Computed values

With HSE, we obtain for La2MoO5 (space group I4/m) a max. abs. magnetic moment per Mo atom (within atomic spheres) of 0.33 μB.
Calculations on monoclinic Ti₂Fe₂O₇ (space group C2/m, no. 12) with HSE yield a max. abs. magnetic moment per Fe atom (within atomic spheres) of 3.99 μB.
Calculations on triclinic CsAg₂Se₂O₆ (space group P1̄, no. 2) with HSE yield a max. abs. magnetic moment per Ag atom (within atomic spheres) of 0.22 μB and a max. abs. magnetic moment per O atom (within atomic spheres) of 0.16 μB.
Calculations on Na5LiNi2(CO3)2(PO4)2 (space group Pm) with HSE yield a max. abs. magnetic moment per Ni atom (within atomic spheres) of 1.72 μB.
With HSE, we obtain for triclinic CoCuNaF₅ (space group P1̄, no. 2) a max. abs. magnetic moment per Co atom (within atomic spheres) of 2.63 μB and a max. abs. magnetic moment per Cu atom (within atomic spheres) of 0.82 μB.
Calculations on trigonal Tc₂LiRb₃O₈ (space group P3̄m1, no. 164) with HSE yield a max. abs. magnetic moment per Tc atom (within atomic spheres) of 0.41 μB.
With HSE, we obtain for monoclinic CuNaPO₄ (space group P2₁/c, no. 14) a max. abs. magnetic moment per Cu atom (within atomic spheres) of 0.80 μB.
With HSE, we obtain for K3Cr(PO4)2 (space group C2/m) a max. abs. magnetic moment per Cr atom (within atomic spheres) of 2.48 μB.
Calculations on hexagonal RuSr₃N₃ (space group P6₃/m, no. 176) with HSE yield a max. abs. magnetic moment per Ru atom (within atomic spheres) of 0.76 μB and a max. abs. magnetic moment per N atom (within atomic spheres) of 0.19 μB.
Calculations on orthorhombic MnGd₂SbO₇ (space group Imma, no. 74) with HSE yield a max. abs. magnetic moment per Gd atom (within atomic spheres) of 6.86 μB and a max. abs. magnetic moment per Mn atom (within atomic spheres) of 3.42 μB.
With HSE, we obtain for Li2Fe(SO4)2 (space group P21/c) a max. abs. magnetic moment per Fe atom (within atomic spheres) of 3.52 μB. In experiments on it, the ordered moment is 3.23 μB (for Fe, 1.85 K, neutron powder diffraction).
With HSE, we obtain for rhombohedral UCsF₆ (space group R3̄, no. 148) a max. abs. magnetic moment per U atom (within atomic spheres) of 0.86 μB.
Calculations on Sr2Ca2Bi2Cu3O10 (space group I4/mmm) with HSE yield a max. abs. magnetic moment per Cu atom (within atomic spheres) of 0.62 μB.
With HSE, we obtain for Cu2CoBr4 (space group I-42m) a max. abs. magnetic moment per Co atom (within atomic spheres) of 2.60 μB.
Calculations on monoclinic SnMn₂HgCl₈ (space group P2/m, no. 10) with HSE yield a max. abs. magnetic moment per Mn atom (within atomic spheres) of 4.51 μB.
With HSE, we obtain for La2NiRuO6 (space group P21/c) a max. abs. magnetic moment per Ni atom (within atomic spheres) of 1.69 μB and a max. abs. magnetic moment per Ru atom (within atomic spheres) of 1.16 μB.
With HSE, we obtain for triclinic TiAuF₆ (space group P1̄, no. 2) a max. abs. magnetic moment per Au atom (within atomic spheres) of 0.64 μB.
Calculations on Fe2(C2O4)(HPO4)2·2H2O (space group P-1) with HSE yield a max. abs. magnetic moment per Fe atom (within atomic spheres) of 4.02 μB and a max. abs. magnetic moment per O atom (within atomic spheres) of 0.10 μB.
Calculations on K2Mn(SeO3)2 (space group R-3m) with HSE yield a max. abs. magnetic moment per Mn atom (within atomic spheres) of 4.32 μB.
With HSE, we obtain for monoclinic Co₂VO₇P (space group Cm, no. 8) a max. abs. magnetic moment per Co atom (within atomic spheres) of 2.61 μB.
Calculations on rhombohedral Cr₂O₃ (space group R3̄, no. 148) with HSE yield a max. abs. magnetic moment per Cr atom (within atomic spheres) of 2.46 μB. When Cr2O3 (R-3c) is measured, the ordered moment is 2.48 μB (for Cr, spherical neutron polarimetry).
With HSE, we obtain for tetragonal CuBF₅ (space group P4/n, no. 85) a max. abs. magnetic moment per Cu atom (within atomic spheres) of 0.83 μB.
Calculations on monoclinic MnLaF₇ (space group P2₁/c, no. 14) with HSE yield a max. abs. magnetic moment per Mn atom (within atomic spheres) of 2.52 μB.
Calculations on orthorhombic Ni₂Se₂BrCl (space group Pmm2, no. 25) with HSE yield a max. abs. magnetic moment per Ni atom (within atomic spheres) of 0.95 μB.
With HSE, we obtain for monoclinic CoNi₂Br₆ (space group C2/m, no. 12) a max. abs. magnetic moment per Co atom (within atomic spheres) of 2.67 μB, a max. abs. magnetic moment per Ni atom (within atomic spheres) of 1.64 μB and a max. abs. magnetic moment per Br atom (within atomic spheres) of 0.14 μB.
With HSE, we obtain for rhombohedral Ti₄InTe₈ (space group R3̄m, no. 166) a max. abs. magnetic moment per Ti atom (within atomic spheres) of 0.49 μB.
Calculations on trigonal Co₂AgK₃Cl₈ (space group P3̄m1, no. 164) with HSE yield a max. abs. magnetic moment per Co atom (within atomic spheres) of 2.56 μB.
With HSE, we obtain for Ti3Se4 (space group C2/m) a max. abs. magnetic moment per Ti atom (within atomic spheres) of 1.23 μB.
With HSE, we obtain for monoclinic Sc₂MgBr₆ (space group C2/m, no. 12) a max. abs. magnetic moment per Sc atom (within atomic spheres) of 0.57 μB.
With HSE, we obtain for tetragonal Ti₃UBa₄O₁₂ (space group I4/mmm, no. 139) a max. abs. magnetic moment per U atom (within atomic spheres) of 0.86 μB and a max. abs. magnetic moment per Ti atom (within atomic spheres) of 0.63 μB.
With HSE, we obtain for monoclinic CoB₂F₈ (space group C2/c, no. 15) a max. abs. magnetic moment per Co atom (within atomic spheres) of 2.65 μB.
With HSE, we obtain for monoclinic NH₄WCl₆ (space group C2/c, no. 15) a max. abs. magnetic moment per W atom (within atomic spheres) of 0.60 μB.